Simulation summary

crystal & space group & system & method & calculated E_g^dir [eV] & expt. \\
\hline
cassiterite (tin dioxide) & - & - & GW (G₀W₀@PBE) & 2.288 & band gap 3.5 eV (rutile) \\
zinc-blende boron arsenide & - & (001)-plane biaxial strain: +3%, cell clamped out of plane & GFN1-xTB (tight binding) & 3.027 & unstrained BAs (zinc blende, F-43m): smallest direct gap 4.12 eV (300 K, spectroscopic ellipsometry) \\
fluorite-type SrCl2 & Fm-3m & -0.5% biaxial strain in the (110) plane & PBE+D3(BJ) & 5.546 & unstrained SrCl2 (Fm-3m): band gap 7.5 eV \\
cubic antiperovskite Sr3NSb & - & (111)-plane biaxial strain: +2.4%, cell clamped out of plane & hybrid DFT (HSE06) & 0.971 & Sr3NSb (Pm-3m): optical gap 1.15 eV (at an unstated temperature, by diffuse reflectance, on a powder) \\
HfSiO4 & I41/amd & at 12 GPa & HSE06@PBE & 8.117 & - \\
gold(I) sulfide & Pn-3m, cubic & (001)-plane biaxial strain: +2%, cell clamped out of plane & HSE06@PBE & 2.777 & - \\
zinc-blende GaAs & F-43m & -2.4% uniaxial strain along [110] & DFT (LDA) & 0.355 & unstrained GaAs (F-43m): band gap 1.43 eV (bulk) \\
CuLaS2 & R-3m, rhombohedral & - & DFT (PBE) & 2.397 & - \\
zinc-blende ZnS & - & under 4.5 GPa pressure & HSE06@PBE & 3.667 & ZnS (sphalerite, F-43m) at ambient pressure: band gap 3.6 eV (at Γ) \\
Y2InN3 & P-3m1 & - & optB88-vdW & 1.966 & - \\
ordered AlP0.5Sb0.5 & P-4m2, tetragonal & under uniaxial strain of -0.75% in the [001] direction & LAK & 1.243 & - \\
Zn2MgS3 & I-4m2, tetragonal & - & PBE0@PBE & 4.382 & - \\
rock-salt BaSe & Fm-3m & at 3 GPa & HSE06@PBE & 2.766 & BaSe (NaCl type, Fm-3m) at ambient pressure: smallest direct gap 3.66 eV (single crystal, 2 K, direct gap at X point) \\
rubidium dichloroiodide & R-3m, rhombohedral & - & AM05 & 2.391 & - \\
AlGa2N3 & P3m1, trigonal & - & PBE0@PBE & 4.292 & AlGa2N3 (alloy, P63mc): band gap 4.09 eV (film, photoluminescence peak) \\
beta-AgI & P63mc & at 2 GPa & PBE0 & 2.717 & AgI (wurtzite, P63mc) at ambient pressure: band gap 2.8 eV (300 K) \\
rhombohedral Al4C3 & R-3m & at 8 GPa & hybrid DFT (HSE06) & 2.938 & - \\
GaAlAs2 & P3m1 & +1.2% uniaxial strain along [0001] & WC & 0.592 & - \\
Al3GaP2As2 & P-4m2, tetragonal & - & PBE0@PBE & 2.818 & - \\
zinc-blende cadmium telluride & - & under uniaxial strain of -1% in the [111] direction & GW (G₀W₀@PBE) & 1.353 & unstrained CdTe (cubic, F-43m): band gap 1.45 eV \\
SnKAs & P6_3mc, hexagonal & - & DFT (LDA) & 0.446 & - \\
ordered AlAs0.5Sb0.5 & P-4m2, tetragonal & (001)-plane biaxial strain: +2%, cell clamped out of plane & GW (G₀W₀@PBE) & 1.336 & - \\
AlBN2 & R3m, rhombohedral & biaxially strained by -1% in the (11-20) plane & GW (G₀W₀@PBE) & 5.509 & - \\
antifluorite lithium selenide & - & under uniaxial strain of +0.8% in the [001] direction & DFT (PBE) & 3.334 & - \\